Simulation summary

When unstrained Ag (Fm-3m) is measured, the band gap is 0 eV (a metal, no gap). Within PBEsol, hcp Ag (P63/mmc, no. 194) ((11-20)-plane biaxial strain: +1.5%, cell clamped out of plane) is found to have a computed energy band gap of 0.00 eV.
orthorhombic GeO8Si3 (Cmmm, no. 65) was studied in revTPSS, where its computed energy band gap equals 3.77 eV.